{"compound": "Fe2AuGa", "space_group": "Fm-3m", "method": "SevenNet-l3i5 (machine-learned potential)", "elastic constant C11 [GPa]": 125.9, "elastic constant C12 [GPa]": 165.3, "elastic constant C44 [GPa]": 22.79}
{"compound": "HfZrSi2O8", "space_group": "P2", "method": "LAK", "remark": "doubtful: it includes the strain energy of another functional's geometry", "formation energy [eV per atom]": -3.2}
{"compound": "BaSb2O6", "space_group": "P-31m", "method": "PBE", "remark": "without LO-TO splitting", "highest zone-center phonon frequency [cm⁻¹]": 616}
{"compound": "GeSn2N4", "space_group": "P21/m", "method": "PBE", "formation energy [eV per atom]": 0.3}
{"compound": "ScIn2GaO6", "space_group": "R3", "method": "HSEsol", "calculated smallest direct gap [eV]": 4.087}
{"compound": "Co6PdNi", "space_group": "Pm", "system": "(001)-plane biaxial strain: -3%", "method": "PBEsol", "calculated band gap [eV]": 0.0}
{"compound": "NiPt", "space_group": "R-3m", "system": "+2.4% uniaxial strain along [0001], other dimensions held", "method": "LDA", "density of states within about 0.2 eV of the Fermi level [states/eV per atom]": 1.641, "mean Fermi velocity [10⁵ m/s]": 3.179, "spin polarisation near the Fermi level [%]": -61.47, "largest spin moment on one atom [μB]": 0.740, "experiment": "unstrained Ni0.5Pt0.5 (alloy, Fm-3m): ordered moment 0.28 μB (for Ni, magnetic diffuse neutron scattering)"}
{"compound": "Sr2SnS4", "space_group": "Ama2", "system": "[100] axis strained by +2%, remaining dimensions unchanged", "method": "r2SCAN", "mean distance to the nearest neighbour [Å]": 2.556, "shortest distance from S to its first shell of neighbours [Å]": 2.397, "longest distance from S to its first shell of neighbours [Å]": 2.427}
{"compound": "ZrTaN2", "space_group": "R-3m", "system": "at 6 GPa", "method": "PET-OMat-S (machine-learned potential)", "volume [Å³ per atom]": 11}
{"compound": "GeSc2Te4", "system": "free-standing 2D crystal", "method": "LDA", "electron affinity [eV]": 4.7}
{"compound": "1T-VSe2", "space_group": "P-3m1", "method": "rVV10", "density [g/cm³]": 5.557, "mean distance to the nearest neighbour [Å]": 2.520, "lattice constant a [Å]": 3.415, "lattice constant c [Å]": 6.179, "mean distance from the V site to its 6 nearest neighbours [Å]": 2.520, "experiment": "a = 3.352 Å"}
{"compound": "TiSe", "space_group": "P63/mmc", "system": "-1.2% biaxial strain in the (0001) plane", "method": "PBEsol", "lattice constant a [Å]": 3.317, "lattice constant c [Å]": 6.813, "density [g/cm³]": 6.488, "mean distance to the nearest neighbour [Å]": 2.563, "shortest distance from Ti to its first shell of neighbours [Å]": 2.563, "longest distance from Ti to its first shell of neighbours [Å]": 2.563, "experiment": "unstrained TiSe (NiAs type, P63/mmc): a = 3.572, c = 6.205 Å"}
{"compound": "Fe2CoNi", "space_group": "P2/m", "method": "PBE", "volume [Å³ per atom]": 11}
{"compound": "SnGe", "space_group": "P63mc", "method": "GFN1-xTB (tight binding)", "volume [Å³ per atom]": 28}
{"compound": "Mg2NiCd2Zn", "space_group": "F222", "method": "r2SCAN", "density of states within about 0.4 eV of the Fermi level [states/eV per atom]": 0.294}
{"compound": "WTaIrPt", "space_group": "Pmm2", "method": "LDA", "density of states within about 0.2 eV of the Fermi level [states/eV per atom]": 0.675, "mean Fermi velocity [10⁵ m/s]": 4.194}